AsO2 (Pnma): calculated and measured properties

### Volume
| source | value | notes |
|---|---|---|
| r²SCAN+D3(BJ) | 13.48 Å³/atom | calculated |
| r²SCANh | 13.87 Å³/atom | calculated |
| HSE06 | 14.66 Å³/atom | calculated |
| r²SCAN+D4 | 13.52 Å³/atom | calculated |
| r²SCAN+rVV10 | 13.39 Å³/atom | calculated |
| rev-vdW-DF2 | 13.71 Å³/atom | calculated |
| HSE06+D3 | 13.39 Å³/atom | calculated |
| r2SCAN | 13.95 Å³/atom | calculated |
| SevenNet-0+D3(BJ) (machine-learned potential) | 13.85 Å³/atom | calculated |
| experiment | 13.63 Å³/atom | diffraction |